Calculated properties

SevenNet-l3i5 (machine-learned potential) predicts that CoNiSi4 (C2/m) (+0.75% biaxial strain in the (001) plane) has an average volume per atom of 13.0 Å³/atom. LAK gives tetragonal CaCdO2 (P4/mmm) ((001) plane strained biaxially by +3.6%) (remark: doubtful) an average volume per atom of 14.6 Å³/atom. PET-OMat-S (machine-learned potential) predicts that orthorhombic GeO3Sn (Amm2) has an average volume per atom of 13.9 Å³/atom. DFT-PBE gives cubic FeLaS3 (Pm-3m) an average volume per atom of 19.4 Å³/atom. rev-vdW-DF2 predicts that Ga3AlN3Sb (P3m1) has an average volume per atom of 15.1 Å³/atom. DFT (LDA) gives wurtzite SiGe (P63mc) (+2.4% uniaxial strain along [11-20]) an average volume per atom of 20.9 Å³/atom. DFT-PBEsol gives orthorhombic Pt2Si (Pnma) an average volume per atom of 14.5 Å³/atom. In experiments on Pt2Si (I4/mmm), the volume is 15.49 Å³/atom (diffraction). DFT-r2SCAN predicts that Hg2AuBi (F-43m) (at 3 GPa) has an average volume per atom of 23.1 Å³/atom. rigid-ion Morse (force field) predicts that orthorhombic O6Ti2Zr (C222) (at a pressure of 1.5 GPa) has an average volume per atom of 21.4 Å³/atom. DFT-PBE gives cubic Mg3O4Zn (Pm-3m) (-4.5% uniaxial strain parallel to [111]) an average volume per atom of 9.5 Å³/atom. DFT-PBEsol gives tetragonal Al2CoPt (P4/mmm) (at a pressure of 6 GPa) an average volume per atom of 12.5 Å³/atom. DFT-PBEsol predicts that tetragonal C2Co3Mg2Ni3 (P-4m2) has an average volume per atom of 10.5 Å³/atom. vdW-DF-C09 predicts that orthorhombic AlCu (Cmmm) has an average volume per atom of 13.5 Å³/atom. In experiments on AlCu (C2/m), the volume is 14.03 Å³/atom (diffraction). DFT-PBEsol gives hexagonal As3Cd4Cu (P-6m2) (at a pressure of 1 GPa) an average volume per atom of 21.0 Å³/atom. optB88-vdW gives Cd5S3Se2 (R3m) an average volume per atom of 27.5 Å³/atom. DFT-PBE predicts that rhombohedral KNbSe3 (R3m) (at a pressure of 3 GPa) has an average volume per atom of 26.3 Å³/atom. PBE+D3(BJ) gives NbWSe3Te (P3m1) (+1.5% biaxial strain in the (0001) plane) an average volume per atom of 22.0 Å³/atom. DFT-PBE predicts that rock-salt YBi (Fm-3m) has an average volume per atom of 31.7 Å³/atom. DFT-PBEsol gives tetragonal CoFe2Ni (I4/mmm) an average volume per atom of 10.8 Å³/atom. revTPSS gives hcp Mg (P63/mmc) (at a pressure of 1.5 GPa) an average volume per atom of 21.8 Å³/atom. In the lab, Mg (P63/mmc) at ambient pressure shows a volume of 23.79 Å³/atom (diffraction). PBE+D3(BJ) predicts that trigonal S3SeTi2 (P3m1) has an average volume per atom of 19.0 Å³/atom. DFT-PBEsol predicts that rhombohedral In (R-3m) has an average volume per atom of 25.9 Å³/atom. Experimentally, In (I4/mmm) has a volume of 26.02 Å³/atom (diffraction). PET-OMat-S (machine-learned potential) gives cubic NiSi8Ti3 (Pm-3m) an average volume per atom of 16.4 Å³/atom. SevenNet-l3i5 (machine-learned potential) predicts that tetragonal AsFeSY (P4/nmm) (remark: doubtful: it relaxed to a cell whose proportions differ from the given one's by over 8%) has an average volume per atom of 18.3 Å³/atom. GFN1-xTB (tight binding) gives monoclinic Nb2S7SeW2 (Pm) (-3.6% uniaxial strain parallel to [100]) (remark: doubtful: this method may have relaxed the cell to another structure than the given one) an average volume per atom of 16.4 Å³/atom. r²SCAN+rVV10 predicts that CsCl-type AlRu (-0.8% uniaxial strain parallel to [001]) has an average volume per atom of 13.2 Å³/atom. In experiments on unstrained AlRu (Pm-3m), the volume is 13.39 Å³/atom (diffraction). DFT-PBEsol predicts that rhombohedral MnNi (R-3m) (remark: doubtful) has an average volume per atom of 10.3 Å³/atom. When MnNi (P4/mmm) is measured, the volume is 11.89 Å³/atom (diffraction). DFT-PBE gives TaVCSn (Pmm2) (at 10 GPa) an average volume per atom of 16.2 Å³/atom. SCAN predicts that rhombohedral perovskite KNbO3 ((0001) plane strained biaxially by -1%) has an average volume per atom of 12.8 Å³/atom. Experimentally, unstrained KNbO3 (P4mm) has a volume of 12.98 Å³/atom (diffraction). DFT-PBE predicts that orthorhombic O5SbTa (Cmcm) has an average volume per atom of 18.8 Å³/atom. Stillinger-Weber (force field) predicts that wurtzite CdS ((11-20) plane strained biaxially by -1.2%) has an average volume per atom of 24.4 Å³/atom. Experiment gives unstrained CdS (P63mc) a volume of 25.12 Å³/atom (diffraction). PBE+D3(BJ) predicts that hexagonal MoS2Se2W (P-6m2) has an average volume per atom of 18.5 Å³/atom.